DFT results

| formula | symmetry | case | lab value | method | result |
|---|---|---|---|---|---|
| selenium | Pmma, no. 51 | (001)-plane biaxial strain: -3% | - | r2SCAN+D3(BJ) | longest Se bond length in the first coordination shell 2.619 angstrom; strain along the (001) plane normal 3.247 % |
| HfMoN2 | P-3m1 | -3% biaxial strain in the (10-10) plane | - | revTPSS | DOS near E$_{F}$ (about ±0.2 eV) 0.306 states/eV per atom |
| NbTi$_{3}$O$_{8}$ | P$\bar{4}$m2, no. 115 | - | - | PBEsol | formation energy -2.92 eV atom⁻¹ |
| AgMnGe | I4/mmm, no. 139 | - | - | PET-OMat-S (machine-learned potential) | C$_{44}$ 9.59 GPa |
| tin carbide | P6$_{3}$mc, no. 186 | (0001)-plane biaxial strain: +2% | - | r2SCAN | lattice parameter a 3.640 angstrom; lattice parameter c 11.59 angstrom; crystal density 6.528 g/cm3; mean nearest-neighbor separation 2.196 angstrom; smallest first-neighbour distance of tin 2.193 angstrom; longest Sn bond length in the first coordination shell 2.217 angstrom |
| LaB6 | Pm-3m | +1.5% shear strain between [110] and [001] | - | rev-vdW-DF2 | DOS near E$_{F}$ (about ±0.2 eV) 0.136 states/eV per atom; strain energy per atom 0.707 meV per atom; τ 1.435 GPa |
| lead titanate | I4/mcm, no. 140 | - | - | PBE | total-energy difference E − E_Pm$\bar{3}$m -0.66 meV per atom |
| Ba2YGaTe5 | Cmc21 | -3.6% uniaxial strain along [001], other dimensions held | unstrained Ba2YGaTe5 (Cmc21): band gap 1.08 eV (powder, diffuse reflectance) | HSE06@PBE | calculated min. direct gap 0.853 eV |